Compound	Space group	Case	Theory	Result	measured
HgPt₂(011̄1) surface	P3̄m1	-	r2SCAN+rVV10	work function 5.1 eV	-
In4Ge4Si4AsP3	P21	-	DD-RSH-CAM with spin-orbit coupling	theoretical band gap 1.2 eV	-
BiHg₂Ra₄Sn	P4/mmm	-	PBEsol	formation energy -0.6 eV/atom	-
NZr	P3̄m1	wavelength: 633, thickness: 10	PBEsol, from the optical spectrum	plasma energy of the free electrons 4.47 eV	NZr (Fm-3m): plasma energy = 8.08 eV (film, Drude-Lorentz fit to a published dielectric function)
Ag3La6ZnIn3Se16	R3c	temperature: 300	Boltzmann equation in PET-MAD, on a structure that the potential relaxed and DFT didn't	mean lattice thermal conductivity at 300 K by the Boltzmann equation in a learned potential 0.42 W/(m K); lattice thermal conductivity in its best direction at 300 K by the Boltzmann equation in a learned potential 0.44 W/(m K); lattice thermal conductivity in its worst direction at 300 K by the Boltzmann equation in a learned potential 0.41 W/(m K); ratio of the best direction's lattice thermal conductivity to the worst's at 300 K by the Boltzmann equation in a learned potential 1.06; mean lattice thermal conductivity with one isotope of each element at 300 K by the Boltzmann equation in a learned potential 0.42 W/(m K); mean width of the phonons, as a share of their frequency, at 300 K by the Boltzmann equation in a learned potential 6.46 %	-
Al₄BiSb₃	R3m	-	r2SCAN	shear modulus 31 GPa; Young's modulus 78 GPa	-
Hg2BeTe3	Cc	temperature: 900, bands: hse06, carriers: electrons, doping: 19	AMSET without the carriers' screening of phonons (r2SCAN's bands fitted to HSE06's, with spin-orbit coupling)	share of polar phonons in the pure crystal's scattering of electrons at 900 K 94 %; rate at which polar phonons scatter electrons in the pure crystal at 900 K 89.8 per ps; conductivity with 10¹⁹ electrons per cm³ at 900 K by AMSET 170 S/cm; Seebeck coefficient with 10¹⁹ electrons per cm³ at 900 K by AMSET -177 μV/K	-
1T-S₂Ta	P3̄m1	-	r2SCAN, from the optical spectrum	plasma energy of the free electrons 4.82 eV	S2Ta (P63/mmc): plasma energy = 2.98 eV (single crystal, in the basal plane, in-plane reflectivity)
K2ReN3	Cmcm	-	r2SCAN	electronic permittivity by r2SCAN 4.61	-
HgLu₂S₄	Fd3̄m	-	r2SCAN	volume 24 Å³/atom	-
Cu₄O₄PbSr	P2₁/c	temperature: 300	r2SCAN+U	lattice thermal conductivity in its best direction at 300 K by the Boltzmann equation in r2SCAN+U 1.38 W/(m K); mean lattice thermal conductivity with one isotope of each element at 300 K by the Boltzmann equation in r2SCAN+U 1.16 W/(m K); share of the heat-carrying phonons' scattering that is by four-phonon collisions at 300 K by the Boltzmann equation in r2SCAN+U 14.0 %; free path beyond which half of the heat is carried at 300 K by the Boltzmann equation in r2SCAN+U 15.3 nm; lattice thermal conductivity along a at 300 K by the Boltzmann equation in r2SCAN+U 1.13 W/(m K); lattice thermal conductivity along b at 300 K by the Boltzmann equation in r2SCAN+U 0.96 W/(m K)	-
FeNiPt	Imm2	-	r2SCAN	shear modulus 78 GPa; Young's modulus 209 GPa	-
MgIrBi	F-43m	-	r2SCAN+rVV10, with independent particles	film's extinction coefficient k at 193 nm 2.04; film's refractive index n at 193 nm 2.35; thickness for an optical density of 3 at 193 nm 51 nm	-
CdInGaSnP4	I-4	-	ensemble Monte Carlo (on r2SCAN's valleys corrected by HSE06)	mean velocity of electrons over their first 50 nm at 100 kV/cm 4.56 10⁷ cm/s; drift velocity of electrons at 100 kV/cm 0.89 10⁷ cm/s	-
Ge₈S₃Tl₄	P3̄m1	start: r²SCAN	GW (G0W0 from r2SCAN)	theoretical band gap 0.8 eV	-
PbS₂Se₂Sr₃	P4/mmm	-	HSE06	theoretical band gap 1.8 eV	-